Simulation summary

Compound; Space group; Case; expt.; Theory; Remark; Calculated smallest direct gap [eV]
In₂PAs; Cm; -; -; HSE06@PBE; -; 0.762
MgZnHgTe₃; Imm2; +2% biaxial strain parallel to (001), zero out-of-plane strain; -; SCAN; -; 0.733
wurtzite HgS; P6₃mc; -; HgS (hexagonal, P3121): band gap 2.0 eV (300 K); HSE06; -; 0.409
LiGaO₂; P3m1; -; LiGaO2 (Pna21): optical gap 5.6 eV (at an unstated temperature, on a sample made by ion exchange); GW (G₀W₀@PBE); -; 2.491
Au₂S₃; Fdd2; -; -; HSE06@PBE; doubtful: the step to a band edge, which was taken from another method's bands, may not hold here; 0.892
Ba₂ZrTiO₆; P4/mmm; -; -; PBEsol; -; 2.247
Cs2NaYCl6; Fm-3m; -; -; GW (G₀W₀@PBE); -; 7.990
Cd₃Se₂Te; P3m1; +2% equibiaxial strain in (0001); -; B3LYP; -; 1.184
cubic perovskite LaGaO₃; -; at a pressure of 2 GPa; LaGaO3 (Pnma) at ambient pressure: band gap 4.4 eV; GW (G₀W₀@PBE); -; 4.789
Ga2AlP3; P3m1; -; -; GW (G₀W₀@PBE); -; 2.743
orthorhombic tridymite (SiO₂); C222₁; -1% [100] uniaxial strain; unstrained SiO2 (P42/mnm): optical gap 8.75 eV (single crystal, 290 K, optical absorption threshold); PBE0@PBE; -; 8.149
In2Ga2AlN5; C2221; +1% uniaxial strain along [010], other dimensions held; -; HSE06@PBE; -; 1.578
Ti2CO2; I-4m2; -; -; PBEsol; -; 0.861
Li₇BiO₆; R3; -; -; PBE; -; 2.337
SnGeO₄; Cmmm; +1.6% [100] uniaxial strain; -; LDA; -; 1.149
h-BN; P6₃/mmc; uniaxial ε_[1-100] = +1.5%, ε⊥ = 0; BN (hexagonal (h-BN), P63/mmc): smallest direct gap 6.45 eV (film, doped, 300 K, photocurrent excitation spectroscopy); PBE0@PBE; -; 5.515